With hybrid DFT (HSE06), we obtain for rock salt calcium selenide (space group Fm-3m) (under biaxial strain of -1.2% in the (001) plane) a calculated Eg of 3.0 eV. Measurements on unstrained CaSe (Fm-3m) find a band gap of 3.85 eV. With DFT (LDA), we obtain for cubic SnTa6Sb (space group Pm-3) a calculated Eg of 0.0 eV. With BLYP, we obtain for NiSi3P4 (space group I-42m) (-3% biaxial strain in the (001) plane) a calculated Eg of 0.3 eV. With GW (G0W0 from PBE), we obtain for C (space group Fd-3m) (at 12 GPa) a calculated Eg of 5.6 eV. In the lab, C (diamond, Fd-3m) at ambient pressure shows a band gap of 5.5 eV (300 K). With GW (G0W0 from PBEsol), we obtain for tetragonal Al3PAs2 (space group I-4m2) a calculated Eg of 2.1 eV. Calculations on rock salt scandium nitride (space group Fm-3m) (+0.8% [110] uniaxial strain) with PW91 yield a calculated Eg of 0.0 eV. As measured, unstrained ScN (rock salt, Fm-3m) has a band gap of 1.2 eV (ARPES). Calculations on rutile germanium dioxide (-3.6% biaxial strain parallel to (001), zero out-of-plane strain) with DFT (PBE) yield a calculated Eg of 1.6 eV. When unstrained GeO2 (rutile, P42/mnm) is measured, the band gap is 4.68 eV (10 K, optical absorption). With DFT (LDA), we obtain for tetragonal AlGa2P2As (space group I-4m2) a calculated Eg of 1.3 eV. With RPBE, we obtain for A-type yttrium oxide (space group P-3m1) a calculated Eg of 4.3 eV. As measured, Y2O3 (cubic, Ia-3) has a band gap of 5.6 eV. With DFT (PBEsol), we obtain for TiAl (space group Pnma) (on the lattice of TiSi) a calculated Eg of 0.0 eV. As measured, unstrained TiAl (P4/mmm) has a band gap of 0 eV (metallic, no gap). With DFT (LDA), we obtain for epsilon-ZrH2 (space group I4/mmm) (at 16 GPa) a calculated Eg of 0.0 eV. With HSE03, we obtain for half-Heusler yttrium platinum antimonide a calculated Eg of 0.8 eV. Measurements on it find a band gap of 0.16 eV (high-temperature resistivity). With HSE06@PBE, we obtain for tetragonal AlB2N2P (space group I-4m2) a calculated Eg of 1.9 eV. Calculations on YSeH (space group P-6m2) (+1.6% uniaxial strain along [11-20]) with PBE0@PBE yield a calculated Eg of 2.8 eV. With DFT (PBEsol), we obtain for α-tin (-2% [111] uniaxial strain) a calculated Eg of 0.0 eV. When unstrained Sn (α, Fd-3m) is measured, the band gap is 0.0 eV (300 K). Calculations on tetragonal lithium cyanamide (Li2CN2) (space group I4/mmm) (+2% [001] uniaxial strain) with GW (G0W0 from PBEsol) yield a calculated Eg of 6.0 eV. With DFT (PBEsol), we obtain for tetragonal calcium disilicide (CaSi2) (space group I4/mmm) a calculated Eg of 0.0 eV. When CaSi2 (Cc type, tetragonal) is measured, the band gap is 0 eV (a metal, no gap). Calculations on rhodium (Rh) (at 15 gigapascals) with WC yield a calculated Eg of 0.0 eV. In the lab, Rh (Fm-3m) at ambient pressure shows a band gap of 0 eV (a metal, no gap). Calculations on wurtzite AlN (space group P63mc) (+1.2% uniaxial strain along [1-100]) with PBEsol0 yield a calculated Eg of 6.1 eV. As measured, unstrained AlN (2H, P63mc) has a band gap of 6.2 eV (300 K). With DFT (LDA), we obtain for YInN2 (space group R-3m) (on the lattice of ScInN2) a calculated Eg of 0.9 eV. With HSE06@PBE, we obtain for brucite MgH2O2 (space group P-3m1) a calculated Eg of 6.4 eV. Calculations on MnP-type platinum monogermanide with DFT (PBEsol) yield a calculated Eg of 0.0 eV. In the lab, it shows a band gap of 0 eV (B31, a metal, no gap). Calculations on orthorhombic NbTaCN (space group Pmm2) with DFT (PBEsol) yield a calculated Eg of 0.0 eV. With DFT (PBEsol), we obtain for Ca2PI (space group R-3m) a calculated Eg of 1.5 eV.